Computed values

When InAlP2 (P3m1, trigonal) is calculated with GFN1-xTB (tight binding), the cell volume per atom is 23.8 Å^3/atom.
When NbMoSi3C5 (Cm, monoclinic) is calculated with DFT-r2SCAN, the cell volume per atom is 11.6 Å^3/atom.
We ran PBE+D3(BJ) on Mo2S3Te (Cm, monoclinic) and found that its cell volume per atom is 19.0 Å^3/atom.
When zircon-type gadolinium orthovanadate is calculated with PET-OMat-S (machine-learned potential), the cell volume per atom is 14.2 Å^3/atom. As measured, it has a volume of 13.63 Å³/atom (diffraction).